DFT (PBEsol) gives Li2CdSnTe4 (I-4, tetragonal) (remark: doubtful) an ε(0) of 10.3. hybrid DFT (HSE06) predicts that Cu2In (Cmcm) (at 2 GPa) (remark: without LO-TO splitting) has a highest optical phonon frequency at Γ of 209 cm-1. PET-MAD-S 1.6+D3(BJ) (machine-learned potential) predicts that H (P63/mmc) (at 1 GPa) has a lowest ω_opt(Γ) (< 0 if imaginary) of -336.9 cm-1. G0W0+BSE gives LaScO3 (R3c) (on the lattice of YScO3) (remark: doubtful) a binding energy of the lowest zero-momentum exciton of 0.479 eV, an energy of the lowest optically active exciton of 6.223 eV and a RI at 589 nm (incl. excitons) of 2.142. As measured, LaScO3 (Pnma) has a refractive index of 2.11 (film, ellipsometry at 400 nm). DFT (r2SCAN) predicts that CuBiOTe (P4/nmm) (-0.75% uniaxial strain along [100]) has a c-axis lattice parameter of 9.674 angstrom, a density of 8.864 g/cm³, an average nearest-neighbour interatomic distance of 2.493 angstrom, a smallest first-neighbour distance of oxygen of 2.343 angstrom, a maximum distance from O to its first-shell neighbors of 2.354 angstrom and an average strain perpendicular to the loading direction of 0.233 %. As measured, unstrained CuBiOTe (P4/nmm) has a = 4.04, c = 9.52 Å (powder). DFT (r2SCAN) gives VB3 (R-3m, rhombohedral) a density of states N(E) averaged over approximately EF ± 0.2 eV of 0.335 states/eV per atom. optB88-vdW gives Li2Al (C2/m, monoclinic) a calculated E_gap of 0.00 eV. DFT (r2SCAN) predicts that CsKLiBi (R3m) (remark: doubtful) has a direction-averaged hole mass mh (harmonic mean) of 0.685 m0. DFT (r2SCAN) predicts that tetragonal perovskite strontium hafnate ((100) plane strained biaxially by +3%) has a lowest ω_opt(Γ) (< 0 if imaginary) of -58.87 cm-1, a relative permittivity εr (electronic contribution, averaged over directions) of 4.087 and a n∞ (orientational average) of 2.022. hybrid DFT (HSE06) gives W3Ru (Immm, orthorhombic) a lowest ω_opt(Γ) (< 0 if imaginary) of 109.5 cm-1. PET-OMAD-S (machine-learned potential) gives LiPtGa2 (Fm-3m, cubic) an average volume per atom of 14.1 Å³/atom. In the lab, it shows a volume of 13.87 Å³/atom (diffraction). DFT (PBEsol) predicts that ordered ZnSe0.5Te0.5 (P-4m2, tetragonal) (remark: without LO-TO splitting) has a highest optical phonon frequency at Γ of 195 cm-1. DFT (r2SCAN) predicts that Mg4IrNiIn2 (P-6m2) has an average volume per atom of 18.9 Å³/atom. TASK gives potassium tellurate (I4/mmm, tetragonal) a direction-averaged hole mass mh (harmonic mean) of 2.521 m0. DFT (r2SCAN) gives ordered Lu2S2Te0.5Se0.5 (C2/m, monoclinic) a direction-averaged hole mass mh (harmonic mean) of 0.681 m0, a maximum phonon frequency at Γ (simulation cell) of 334.4 cm-1 and a formation energy referenced to the Immm phases of Lu2S2Se and Lu2S2Te of 13.11 meV per atom. HISS gives Sr2CN2F2 (P-3m1, trigonal) a c33 of 129.8 GPa, a c44 of 12.12 GPa, a Poisson's ratio νH in the Hill approximation of 0.359, a longitudinal acoustic velocity (polycrystalline average) of 5.160 km s⁻¹, a speed of sound (shear waves, polycrystal) of 2.417 km s⁻¹ and a ΘD (elastic) of 316.7 K. DFT (PBEsol) gives Lu5In (P4/mmm) a density of 10.43 g/cm³, an average nearest-neighbour interatomic distance of 3.281 angstrom, a length of lattice vector a of 3.393 angstrom, a c-axis lattice parameter of 13.69 angstrom and an average of the 12 shortest interatomic distances from the Lu site of 3.355 angstrom. LAK gives ordered LaW2Si0.5Ge1.5C (I4mm, tetragonal) (remark: doubtful: it includes the strain energy of another functional's geometry) a formation energy of -0.28 eV per atom. DFT (PBEsol) gives ScTiP2 (P4/mmm) a product of resistivity and electron mean free path, averaged over directions of 12.66 10⁻¹⁶ Ω m², a bulk resistivity × MFP, basal plane of 13.64 10⁻¹⁶ Ω m², a ρλ product along [001] of 11.08 10⁻¹⁶ Ω m², a Poisson's ratio νH in the Hill approximation of 0.243, a longitudinal acoustic velocity (polycrystalline average) of 7.574 km s⁻¹ and a speed of sound (shear waves, polycrystal) of 4.415 km s⁻¹. DFT (r2SCAN) gives Sn7S2SeTe4 (R3m, rhombohedral) (same cell size and shape as Ge7S2SeTe4) a density of states N(E) averaged over approximately EF ± 0.4 eV of 0.172 states/eV per atom. r2SCAN+D3(BJ) predicts that Hf2ZrSeTe5 (P3m1, trigonal) (P = 4 GPa) has a density of states N(E) averaged over approximately EF ± 0.2 eV of 0.231 states/eV per atom. hybrid DFT (HSE06) predicts that SrYPt2Ga2 (P-3m1, trigonal) has a bulk modulus of 79 GPa. DFT (r2SCAN) predicts that V3O4 (I4/mmm) (remark: doubtful) has a net spin moment of 0.33 μB/atom. DFT (r2SCAN) gives AgLiHgSiS4 (I-4) (on the lattice of AgLiHgSiSe4) a lowest ω_opt(Γ) (< 0 if imaginary) of 33.24 cm-1.